Q: What does GFN1-xTB (tight binding) give for Mo₄S₃Se₅ (space group P3m1, no. 156) ((0001) biaxial strain, ε = -0.8%) (remark: doubtful: it relaxed to a cell whose proportions differ from the given one's by over 8%)?
A: The V/N is 19.1 Å³/atom.

Q: What does PET-OMat-S (machine-learned potential) give for ReAg (space group Cmmm, no. 65)?
A: The V/N is 16.3 Å³/atom.

Q: What does CHGNet 0.3.0 (machine-learned potential) give for ZrO2 (space group P42/nmc) (+2.4% biaxial strain in the (001) plane)?
A: The V/N is 12.1 Å³/atom.
As measured, unstrained ZrO2 (P42/nmc) has a volume of 11.13 Å³/atom (diffraction).

Q: What does SevenNet-0 (machine-learned potential) give for LiCd₅O₃F₅ (space group R3m, no. 160)?
A: The V/N is 15.7 Å³/atom.

Task: estimate the DFT-r2SCAN result for Ga₅AlSb₆ (space group P3m1, no. 156) (under 4.5 GPa pressure).
Answer: V/N 27.0 Å³/atom

Q: What does GFN1-xTB (tight binding) give for Cu (space group Fm-3m)?
A: The V/N is 14.0 Å³/atom.
Experiment gives Cu (Fm-3m) a volume of 11.83 Å³/atom (diffraction).

Task: estimate the DFT (LDA) result for Sc₂Ge₂Te₅ (space group P3̄m1, no. 164) ((101̄0) biaxial strain, ε = +1.6%).
Answer: V/N 27.8 Å³/atom

Task: estimate the DFT-PBEsol result for PbHgSSe (space group P4/mmm, no. 123).
Answer: V/N 24.2 Å³/atom

Task: estimate the DFT-PBEsol result for ScPb2SbO6 (space group Fm-3m).
Answer: V/N 13.3 Å³/atom

Q: What does DFT (LDA) give for rhombohedral sodium niobium oxide (space group R3c, no. 161)?
A: The V/N is 11.5 Å³/atom.
In experiments on NaNbO3 (R3c), the volume is 11.93 Å³/atom (84 K, diffraction).

Task: estimate the DFT-PBEsol result for Ru6Ir (space group P-3m1) (-0.8% biaxial strain in the (10-10) plane).
Answer: V/N 13.3 Å³/atom

Task: estimate the rev-vdW-DF2 result for Ge₃C₂ (space group R3m, no. 160).
Answer: V/N 14.9 Å³/atom